Computed values

We ran DFT-r2SCAN on ordered W₀.₅Mo₀.₅ (Cmmm) and found that its volume per atom is 16 Å³/atom.
When VO₂(R) is calculated with DFT-PBE, the volume per atom is 10 Å³/atom. In the lab, it shows a volume of 9.77 Å³/atom (diffraction).
When ZB InAs is calculated with BLYP, the volume per atom is 32 Å³/atom. In experiments on it, the volume is 27.79 Å³/atom (diffraction).
When Bi1 Ca1 F1 Zn1 (P4/nmm) is calculated with PET-MAD-S 1.6 (machine-learned potential), the volume per atom is 21 Å³/atom.